DFT results

We ran GGA-PBEsol on Au1 H1 Si1 Y1 (space group P3m1) and found that its V/N is 15 Å³ per atom.
When Bi2 S4 Sr1 (space group R-3m) is calculated with r²SCAN, the V/N is 27 Å³ per atom.
We ran r2SCAN+rVV10 on Cs2 F6 Ga1 Na1 (space group R-3m) and found that its V/N is 16 Å³ per atom.
We ran r2SCAN+rVV10 on K1 Li5 Se3 (space group Amm2) and found that its V/N is 19 Å³ per atom.
When Mg15H22F8 (space group C2/m) is calculated with HSE, the V/N is 16 Å³ per atom.
We ran r2SCAN+rVV10 on Be4 Ca1 La1 Ru4 (space group P4/mmm) and found that its V/N is 16 Å³ per atom.
As measured, O4 Pb1 Se1 (Pnma) has a volume of 14.37 Å³/atom (diffraction). When O4 Pb1 Se1 (space group Pmn21) is calculated with r²SCAN, the V/N is 16 Å³ per atom.
We ran r²SCAN on In1 Li1 O8 Rh4 (space group F-43m) and found that its V/N is 12 Å³ per atom.
We ran r²SCAN on Os2 Sc1 Si2 (space group I4/mmm) and found that its V/N is 16 Å³ per atom.
When K2CuBr3 (space group Pnma) is calculated with r2SCAN+rVV10, the V/N is 29 Å³ per atom.
Measurements on Ge1 O8 Zr3 (I-42m) find a volume of 10.91 Å³/atom (diffraction). We ran r²SCAN on Ge1 O8 Zr3 (space group I-42m) and found that its V/N is 11 Å³ per atom.
When P1 Rh1 Sr1 (space group P-6m2) is calculated with GGA-PBEsol, the V/N is 21 Å³ per atom.
When Cl4 Mg2 Te2 W1 (space group P3m1) is calculated with r2SCAN+rVV10, the V/N is 24 Å³ per atom.
We ran r²SCAN on Rh1 Si1 Th1 (space group P-6m2) and found that its V/N is 20 Å³ per atom.
Measurements on SeO2 (P42/mbc) find a volume of 14.65 Å³/atom (173 K, diffraction). We ran r2SCAN+rVV10 on SeO2 (space group Pbcm) and found that its V/N is 14 Å³ per atom.
When Cl1 I1 Zr1 (space group P-6m2) is calculated with vdW-DF-cx, the V/N is 26 Å³ per atom.
We ran r²SCAN on Bi1 Cu1 Sn1 Sr3 Te6 (space group P63) and found that its V/N is 35 Å³ per atom.
In experiments on Ag1 In1 Se2 (I-42d), the volume is 27.00 Å³/atom (diffraction). When Ag1 In1 Se2 (space group R-3m) is calculated with r2SCAN+rVV10, the V/N is 22 Å³ per atom.
We ran r²SCAN on LuAlF6 (space group P312) and found that its V/N is 13 Å³ per atom.
We ran r2SCAN+D4 on Al1 Br5 Cl3 P1 (space group R3) and found that its V/N is 34 Å³ per atom.
We ran rev-vdW-DF2 on Bi1 H1 Hf1 (space group P4/nmm) and found that its V/N is 18 Å³ per atom.
In the lab, CsZr2(PO4)3 (R-3c) shows a volume of 14.69 Å³/atom (diffraction). We ran r2SCAN+rVV10 on CsZr2(PO4)3 (space group R-3c) and found that its V/N is 15 Å³ per atom.
When F2 Hf1 K2 S2 (space group Pbam) is calculated with r2SCAN+rVV10, the V/N is 21 Å³ per atom.
We ran r²SCAN on MgPtSn (space group P42/mmc) and found that its V/N is 21 Å³ per atom.
We ran r²SCAN on H1 Li1 Pt1 (space group P4/mmm) and found that its V/N is 10 Å³ per atom.
We ran r²SCAN on H1 Ho1 Si1 Zn1 (space group P4/nmm) and found that its V/N is 14 Å³ per atom.
When Hf1 Mo1 Ta1 (space group I4mm) is calculated with r²SCAN, the V/N is 18 Å³ per atom.
When half-Heusler TaCoSn is calculated with r²SCAN, the V/N is 17 Å³ per atom.
When H1 Ni5 Y1 (space group P3m1) is calculated with r²SCAN, the V/N is 12 Å³ per atom.
We ran r²SCAN on Ba1 Cd1 Sn1 (space group P-62m) and found that its V/N is 33 Å³ per atom.
In the lab, BaCuSi2O6 (I41/acd) shows a volume of 14.07 Å³/atom (293 K, diffraction). When BaCuSi2O6 (space group Pmmm) is calculated with r²SCAN, the V/N is 10 Å³ per atom.
In the lab, TeO2 (Pbca) shows a volume of 15.36 Å³/atom (diffraction). We ran HSE on β-TeO2 (space group Pbca) and found that its V/N is 17 Å³ per atom.